When IrSi (Pnma) is measured, the formation enthalpy is -127.6 kJ/mol (powder, high-temperature mixing calorimetry). MnP-type IrSi (Pnma, no. 62) was studied in r2SCAN, corrected for spin-orbit coupling, where its formation energy per atom equals -0.71 eV per atom.
orthorhombic BaV2O6·H2O (P212121, no. 19) was studied in vdW-DF3-opt2, Reuss's bound, as under hydrostatic pressure, where its bulk modulus B equals 32 GPa.
As measured, LiIn (Fd-3m) has a volume of 19.53 Å³/atom (diffraction). cubic LiIn (Fd-3m, no. 227) was studied in BEEF-vdW, where its average volume per atom equals 21.0 Å³/atom.
Within revPBE, matlockite-type SrClF (P4/nmm) is found to have a formation energy per atom of -3.13 eV per atom.
When SrH2 (Pnma) is measured, the formation enthalpy is -43 kcal/mol (298 K). Within vdW-DF-cx, orthorhombic SrH2 is found to have a formation energy per atom of -0.62 eV per atom.
Experimentally, HgTe (F-43m) has a band gap of 0.0 eV (300 K). Within HSE06+D3, cubic HgTe (F-43m, no. 216) is found to have a calculated band gap of 0.00 eV.
kotoite-type Ni3(BO3)2 was studied in r2SCAN0, where its m_spin(Ni) equals 1.76 Bohr magnetons.
trigonal Cs3Bi2I6Cl3 (P-3m1, no. 164) was studied in GGA-PBEsol, where its average volume per atom equals 41.2 Å³/atom.
tetragonal GdRh2Si2 (I4/mmm, no. 139) was studied in r²SCAN, where its average volume per atom equals 16.4 Å³/atom.
In the lab, ZrN (Fm-3m) shows a volume of 11.99 Å³/atom (diffraction). rock-salt ZrN (Fm-3m) was studied in revPBE+D3, where its average volume per atom equals 11.7 Å³/atom.
orthorhombic Bi2WO6 (Pca21, no. 29) (with r2SCAN cell and atomic positions) was studied in HSE06 with spin-orbit coupling, where its calculated band gap equals 3.31 eV.
Measurements on NiTiO3 (R-3) find a volume of 10.08 Å³/atom (diffraction). Within r2SCANh, ilmenite NiTiO3 (R-3) is found to have an average volume per atom of 10.0 Å³/atom.
1T-VSe2 was studied in r2SCAN+rVV10, where its m_spin(V) equals 1.23 Bohr magnetons.
perovskite CsCaCl3 was studied in GGA-PBEsol, where its formation energy per atom equals -2.35 eV per atom.
Measurements on LaSi (Pnma) find a formation enthalpy of -130 kJ/mol (298 K). FeB-type LaSi was studied in r²SCAN, where its formation energy per atom equals -0.79 eV per atom.
Within r2SCAN+rVV10, α-FeP4 is found to have a length of lattice vector a of 4.605 Å, a b-axis length of 13.613 Å, a unit-cell parameter c of 6.979 Å and an angle β between lattice vectors a and c of 101.56 degrees.